{"compound": "MgAg2", "space_group": "Immm", "method": "DFT-r2SCAN", "remark": "without LO-TO splitting", "highest zone-center phonon frequency [cm⁻¹]": 219}
{"compound": "CuAlCr2Se6", "space_group": "R3", "method": "MACE-MPA-0 (machine-learned potential)", "remark": "without LO-TO splitting", "highest zone-center phonon frequency [cm⁻¹]": 250}
{"compound": "Nb5Al2C3", "space_group": "R-3m", "method": "SevenNet-l3i5 (machine-learned potential)", "remark": "without LO-TO splitting", "highest zone-center phonon frequency [cm⁻¹]": 600}
{"compound": "SbO2Br", "space_group": "P4/mmm", "method": "MACE-MPA-0 (machine-learned potential)", "remark": "without LO-TO splitting", "highest zone-center phonon frequency [cm⁻¹]": 739}
{"compound": "TiNiGe", "space_group": "P4/nmm", "method": "MACE-MPA-0 (machine-learned potential)", "remark": "without LO-TO splitting", "highest zone-center phonon frequency [cm⁻¹]": 274}
{"compound": "GaSb-I", "system": "+3% strain along the [110] axis, no transverse cell relaxation", "method": "DFT-PBE", "remark": "without LO-TO splitting", "highest zone-center phonon frequency [cm⁻¹]": 204, "measured": "GaSb (F-43m): highest zone-centre phonon 226 cm⁻¹ (by Raman scattering, on a bulk sample)"}
{"compound": "WSi2", "space_group": "P6_422", "system": "keeping the CrSi2 lattice", "method": "PET-OMat-S+D3(BJ) (machine-learned potential)", "remark": "without LO-TO splitting", "highest zone-center phonon frequency [cm⁻¹]": 539, "measured": "WSi2 (I4/mmm): highest zone-centre phonon 450 cm⁻¹ (film, Raman scattering)"}
{"compound": "Zn2SSe", "space_group": "P3m1", "system": "+2.4% biaxial strain in the (0001) plane", "method": "DFT-PBEsol", "remark": "without LO-TO splitting", "highest zone-center phonon frequency [cm⁻¹]": 325}
{"compound": "In3AlN4", "space_group": "Cmmm", "method": "PET-MAD-S 1.6 (machine-learned potential)", "remark": "without LO-TO splitting", "highest zone-center phonon frequency [cm⁻¹]": 646}
{"compound": "HfVN2", "space_group": "P4/mmm", "method": "DFT-PBEsol", "remark": "without LO-TO splitting", "highest zone-center phonon frequency [cm⁻¹]": 578}
{"compound": "LiAuB2Si2", "space_group": "P-3m1", "method": "PET-OMat-S (machine-learned potential)", "remark": "without LO-TO splitting", "highest zone-center phonon frequency [cm⁻¹]": 758}
{"compound": "PbSnO3", "space_group": "Pm-3m", "system": "under 20 GPa pressure", "method": "CHGNet 0.3.0 (machine-learned potential)", "remark": "without LO-TO splitting", "highest zone-center phonon frequency [cm⁻¹]": 722}
{"compound": "CsCl-type AgCl", "method": "DFT-PBEsol", "remark": "without LO-TO splitting", "highest zone-center phonon frequency [cm⁻¹]": 77, "measured": "AgCl (Fm-3m): highest zone-centre phonon 119 cm⁻¹ (25 K, far-infrared reflection)"}
{"compound": "MnZnOS", "space_group": "P3m1", "method": "SevenNet-l3i5 (machine-learned potential)", "remark": "without LO-TO splitting", "highest zone-center phonon frequency [cm⁻¹]": 400}
{"compound": "YGa2AlN4", "space_group": "Pm", "method": "DFT-PBE", "remark": "without LO-TO splitting", "highest zone-center phonon frequency [cm⁻¹]": 752}
{"compound": "CeB6", "space_group": "Pm-3m", "system": "under uniaxial strain of +0.5% in the [111] direction", "method": "DFT-PBE", "remark": "without LO-TO splitting", "highest zone-center phonon frequency [cm⁻¹]": 1298, "measured": "unstrained CeB6 (Pm-3m): highest zone-centre phonon 1271 cm⁻¹ (single crystal, 300 K, Raman scattering)"}
{"compound": "PtAu", "space_group": "P-6m2", "system": "+2.25% biaxial strain in (0001), no Poisson relaxation", "method": "DFT-PBEsol", "remark": "without LO-TO splitting", "highest zone-center phonon frequency [cm⁻¹]": 152}
{"compound": "CoNiTe2", "space_group": "P-3m1", "system": "under uniaxial strain of +2% in the [0001] direction", "method": "DFT-PBE", "remark": "without LO-TO splitting", "highest zone-center phonon frequency [cm⁻¹]": 185}
{"compound": "zinc-blende HfC", "system": "+2.4% strain along the [111] axis, no transverse cell relaxation", "method": "SevenNet-l3i5+D3(BJ) (machine-learned potential)", "remark": "without LO-TO splitting", "highest zone-center phonon frequency [cm⁻¹]": 466}
{"compound": "SrTi3O6", "space_group": "R32", "method": "MACE-MPA-0 (machine-learned potential)", "remark": "without LO-TO splitting", "highest zone-center phonon frequency [cm⁻¹]": 644}
{"compound": "Ba2Si3", "space_group": "Imm2", "method": "MACE-MPA-0 (machine-learned potential)", "remark": "without LO-TO splitting", "highest zone-center phonon frequency [cm⁻¹]": 418}
{"compound": "GeSnO4", "space_group": "P2_1/c", "system": "+0.8% biaxial strain parallel to (001)", "method": "DFT-PBE", "remark": "without LO-TO splitting", "highest zone-center phonon frequency [cm⁻¹]": 728}
{"compound": "MgZn7Se8", "space_group": "Pm", "method": "SevenNet-l3i5 (machine-learned potential)", "remark": "without LO-TO splitting", "highest zone-center phonon frequency [cm⁻¹]": 290}
{"compound": "Sc2BAl3N6", "space_group": "Cm", "method": "DFT-PBEsol", "remark": "without LO-TO splitting", "highest zone-center phonon frequency [cm⁻¹]": 962}
{"compound": "ZrSiO4", "space_group": "I4_1/amd", "system": "under uniaxial strain of -4.5% in the [110] direction", "method": "DFT-r2SCAN", "remark": "without LO-TO splitting", "highest zone-center phonon frequency [cm⁻¹]": 1022, "measured": "unstrained ZrSiO4 (zircon, tetragonal, I41/amd): highest zone-centre phonon 1008 cm⁻¹ (Raman spectroscopy)"}
{"compound": "GeWO5", "space_group": "Pmma", "method": "CHGNet 0.3.0 (machine-learned potential)", "remark": "without LO-TO splitting", "highest zone-center phonon frequency [cm⁻¹]": 747}
{"compound": "Pd4Au3Ag", "space_group": "C2/m", "method": "MACE-MPA-0 (machine-learned potential)", "remark": "without LO-TO splitting", "highest zone-center phonon frequency [cm⁻¹]": 173}
{"compound": "Cs5RbBr6", "space_group": "P2/m", "method": "DFT-PBE", "remark": "without LO-TO splitting", "highest zone-center phonon frequency [cm⁻¹]": 88}
{"compound": "Ti2Pt2AlP", "space_group": "R3m", "method": "PET-OMat-S (machine-learned potential)", "remark": "without LO-TO splitting", "highest zone-center phonon frequency [cm⁻¹]": 320}
{"compound": "B3N2As", "space_group": "Cm", "method": "rev-vdW-DF2", "remark": "without LO-TO splitting", "highest zone-center phonon frequency [cm⁻¹]": 1166}
{"compound": "CSi3", "space_group": "P-4m2", "system": "at 3 GPa", "method": "Tersoff (force field)", "remark": "without LO-TO splitting", "highest zone-center phonon frequency [cm⁻¹]": 897}
{"compound": "LaMg2Al3", "space_group": "P6/mmm", "method": "MACE-MPA-0 (machine-learned potential)", "remark": "without LO-TO splitting", "highest zone-center phonon frequency [cm⁻¹]": 357}